DFT results

WPt6Al6 in Cm, neutral Al vacancy (site 1 of 4), 26-atom cell; DFT (PBE); D(E) averaged from about 0.4 eV below to about 0.4 eV above E<sub>F</sub> 0.413 states/eV per atom
TiMo3Te8 in Pm, sheet, 2 layers; DFT-LDA; theoretical VBM–CBM gap 0.00 eV
L12 Pd<sub>3</sub>Au (111) surface in Pm-3m, 6.8 Å film; DFT (PBE); D(E) averaged from about 0.2 eV below to about 0.2 eV above E<sub>F</sub> 1.552 states/eV per atom
CuPt-ordered Ga<sub>0.5</sub>Al<sub>0.5</sub>As (11-20) surface, 6.0 Å film; DFT (PBE); ionization potential 5.17 eV
Ge<sub>2</sub>Sb<sub>2</sub>Te<sub>5</sub> (010) surface in Cm, 6.1 Å film; WC; ionization potential 4.52 eV
CuRuBC (010) surface in Amm2, 3.5 Å film; DFT (PBEsol); mean nearest-neighbour distance 1.870 Å; geometric slab thickness excluding atomic radii 1.874 Å; closest atom–atom distance 1.606 Å
Ti-W-Ru compound TiWRu<sub>2</sub> in P4/mmm, (110)-oriented surface, 10.4 Å film; DFT (PBEsol); E<sub>surf</sub> 2.74 J m⁻²
AlSi<sub>2</sub>TaO<sub>8</sub> in I-4m2, neutral silicon vacancy defect (site 2 of 2), 24-atom cell, from the pure elements; MACE-MPA-0 (machine-learned potential); E<sub>form</sub> 11.04 eV
HfTiN2 in P-3m1; r2SCAN meta-GGA; D(E) averaged from about 0.2 eV below to about 0.2 eV above E<sub>F</sub> 0.351 states/eV per atom; avg. Fermi velocity v<sub>F</sub> 4.893 10⁵ m/s
TaInS<sub>2</sub>Se<sub>2</sub> in P2<sub>1</sub>/c; r2SCAN meta-GGA; D(E) averaged from about 0.4 eV below to about 0.4 eV above E<sub>F</sub> 0.245 states/eV per atom
GeSb<sub>2</sub>Te<sub>4</sub> in R3m, two-dimensional crystal, 1 layer; rev-vdW-DF2; cleaving energy 0.40 J m⁻²
AlB<sub>2</sub>P<sub>2</sub>As (010) surface in Imm2, 5.2 Å film; DFT (PBEsol); E<sub>surf</sub> 1.19 J m⁻²
ordered W<sub>0.8</sub>Mo<sub>0.2</sub> (0001) surface in R-3m, 4.5 Å film; DFT (PBEsol); WF 4.04 eV
Fe3Sn in Fm-3m, neutral Sn vacancy, 32-atom cell; DFT (PBEsol); average outward breathing displacement of the defect's nearest neighbours -0.494 Å; maximum host-atom displacement 0.880 Å
cinnabar HgTe in P3121; PET-OMAD-S (machine-learned potential); cell volume per atom 29.9 Å^3/atom; vs experiment: HgTe (F-43m): volume 34.01 Å³/atom (diffraction)
ordered In<sub>0.5</sub>GaAl<sub>0.5</sub>O<sub>3</sub> in R3; DFT-LDA; cell parameter a 5.034 Å; cell parameter along the c axis 13.50 Å
cubic Laves phase Pt<sub>2</sub>Sr, neutral platinum vacancy defect, 24-atom cell; DFT (PBE); D(E) averaged from about 0.4 eV below to about 0.4 eV above E<sub>F</sub> 0.555 states/eV per atom
Fe-Co compound Fe<sub>2</sub>Co<sub>5</sub> in C2/m; EAM (force field); cell volume per atom 11.2 Å^3/atom
L12 Pt<sub>3</sub>Ag; DFT (PBEsol); isotropic aggregate V<sub>S</sub> 1.993 km s⁻¹; Debye temperature from elastic wave velocities 269.3 K
SnMoSeS3 in Pm; PBE+D3(BJ); D(E) averaged from about 0.4 eV below to about 0.4 eV above E<sub>F</sub> 0.289 states/eV per atom
Ga<sub>3</sub>In<sub>4</sub>P<sub>6</sub>As in Cm, neutral phosphorus antisite on the indium site (site 3 of 4), 28-atom cell, from the pure elements; PET-OMAD-S (machine-learned potential); E<sub>form</sub> 1.75 eV
ordered Hf<sub>1.5</sub>Ti<sub>0.5</sub>CN in P4mm; r2SCAN meta-GGA; D(E) averaged from about 0.2 eV below to about 0.2 eV above E<sub>F</sub> 0.234 states/eV per atom
ordered AlP<sub>0.5</sub>As<sub>0.5</sub> (11-20) surface in P3m1, 7.8 Å film; DFT-LDA; mean nearest-neighbour distance 2.345 Å; geometric slab thickness excluding atomic radii 6.472 Å; closest atom–atom distance 2.296 Å
Ba-Al compound BaAl<sub>4</sub> in I4/mmm, neutral aluminum vacancy defect (5-fold site), under +1.5% of biaxial strain in the (001) plane, 25-atom cell; DFT-LDA; average outward breathing displacement of the defect's nearest neighbours -0.165 Å; maximum host-atom displacement 0.170 Å